crystal & symmetry & method & result & lab value \\
\hline
Cs3Ce3PaSe8 & R-3m & r2SCAN+rVV10 & site-projected magnetic moment of Ce 1.01 μB; site-projected magnetic moment of Pa -0.97 μB & - \\
monoclinic Na$_2$CrUS$_4$ & P2/m & r²SCAN & site-projected magnetic moment of Cr 3.42 μB; site-projected magnetic moment of U 2.05 μB & - \\
rhombohedral EuZr(BO$_3$)$_2$ & R$\bar{3}$ & r²SCAN & site-projected magnetic moment of Eu 6.77 μB & - \\
orthorhombic FeCo & Imma & r²SCAN & site-projected magnetic moment of Fe 2.97 μB; site-projected magnetic moment of Co 1.99 μB & FeCo (Pm-3m): ordered moment 2.9 μB (for Fe, ordered alloy, neutron diffraction and magnetometer); FeCo (ordered CsCl type, Pm-3m): ordered moment 1.8 μB (for Co, approximate) \\
orthorhombic Ag$_2$MgF$_5$ & Pbcn & r²SCAN & site-projected magnetic moment of Ag 0.31 μB & - \\
orthorhombic FeIrSi & Pnma & r²SCAN & site-projected magnetic moment of Fe 2.73 μB; site-projected magnetic moment of Ir 0.17 μB; site-projected magnetic moment of Si -0.05 μB & - \\
tetragonal CaFe$_4$Al$_8$ & I4/mmm & r²SCAN & site-projected magnetic moment of Ca -0.05 μB; site-projected magnetic moment of Fe 2.12 μB & ordered moment 0.714 μB (for Fe, 4 K, neutron powder diffraction) \\
tetragonal Ba$_2$MnO$_3$F & P4/nmm & r2SCAN+U & site-projected magnetic moment of Mn 3.42 μB & - \\
tetragonal VNi$_{15}$Cu$_4$ & P4/mmm & r²SCAN & site-projected magnetic moment of V -0.23 μB & - \\
hexagonal Y$_6$NiAl$_2$ & P$\bar{6}$2m & r²SCAN & site-projected magnetic moment of Ni 0.12 μB; site-projected magnetic moment of Al -0.10 μB & - \\
Co6Ni8Pt & R-3 & r²SCAN & site-projected magnetic moment of Co 2.02 μB; site-projected magnetic moment of Pt 0.37 μB & - \\
rhombohedral Pu$_7$SiCl$_{12}$ & R$\bar{3}$ & r2SCAN+U & site-projected magnetic moment of Si -0.18 μB & - \\